When hexagonal-diamond Ge in P63/mmc (-0.8% biaxial strain in the (10-10) plane) is calculated with DFT (LDA), the calculated electronic band gap is 0.00 eV.
We ran HSE06@PBE on a 2D form of MoSSe (uniaxial strain of +1.6% in the sheet plane, transverse to the shortest primitive vector, no Poisson relaxation) and found that its calculated electronic band gap is 2.16 eV.
We ran DFT (LDA) on Ge2SSe in Pm (+3% biaxial strain in the (001) plane, other dimensions held) and found that its calculated electronic band gap is 0.86 eV. As measured, unstrained Ge2SSe (alloy, Pnma) has a band gap of 1.38 eV (polarised absorption and photoreflectance).
We ran TPSS on LaLuAl2O6 in R32 and found that its calculated electronic band gap is 5.13 eV.
When SrNbO3 in I4/mcm (at 5 GPa) is calculated with DFT-PBE, the calculated electronic band gap is 0.00 eV.
We ran HSE06@PBE on a 2D form of WSSe and found that its calculated electronic band gap is 2.19 eV.
We ran PBE0@PBE on ideal β-cristobalite SiO2 (under biaxial strain of +1% in the (111) plane, other dimensions fixed) and found that its calculated electronic band gap is 7.87 eV. Experimentally, unstrained SiO2 (amorphous, fused silica) has a band gap of 9.0 eV (298 K).
When monoclinic CdBe3F8 in C2/m, #12 is calculated with GW (G0W0 from PBEsol), the calculated electronic band gap is 8.95 eV.
When MgTa2O6 in P42/mnm (-0.8% uniaxial strain along [001]) is calculated with HSE06@PBE, the calculated electronic band gap is 4.79 eV. As measured, MgTa2O6 (P42/mnm) has an optical gap of 4.28 eV (at an unstated temperature, from the absorption edge in transmission, on a single crystal).
We ran DFT-PBEsol on ReMnPt4Ga2 in R-3m (at 1.5 GPa) and found that its calculated electronic band gap is 0.00 eV.
When rock-salt YAs in Fm-3m is calculated with PBE+SOC, the calculated electronic band gap is 0.00 eV.
We ran WC on rhombohedral Zn2SSe in R3m, #160 and found that its calculated electronic band gap is 1.38 eV.